Calculated properties

Calculations on Cr3Si-type Nb3Rh with HSE06 (remark: doubtful: it includes the strain energy of another functional's geometry) yield an energy of formation of -0.4 eV/atom.
Calculations on SnSSe (space group P3m1) with DD-RSH-CAM yield a calculated band gap of 1.6 eV. Measurements on SnSSe (alloy, P-3m1) find a band gap of 1.59 eV (nanostructure, diffuse reflectance).
Calculations on BaOsO3 (space group Pm-3m) (at 16 GPa) with r2SCAN+SOC yield a density of states within about 0.2 eV of the Fermi level of 0.593 states/eV per atom.
Calculations on barium gold oxide (BaAuO2) (space group C2/m) with PET-OMAD-S (machine-learned potential) (remark: without LO-TO splitting) yield a top optical phonon of 574 cm-1.
Calculations on strontium magnesium phosphide (SrMg2P2) (space group P-3m1) (+0.8% uniaxial strain along [0001]) with PBEsol yield a volume of 23 Å³/atom.
With HSE06, we obtain for niobium vanadium oxide (NbVO5) (space group Pnma) a volume of 16 Å³/atom.
With MACE-MPA-0 (machine-learned potential), we obtain for CsGeSbBr6 (space group P312) a lowest optical phonon at the zone centre (negative if imaginary) of -37.62 cm⁻¹.
Calculations on SrNiAuCd intermetallic (space group R3m) (+3% biaxial strain in the (11-20) plane) with SevenNet-l3i5 (machine-learned potential) yield a lowest optical phonon at the zone centre (negative if imaginary) of 65.46 cm⁻¹.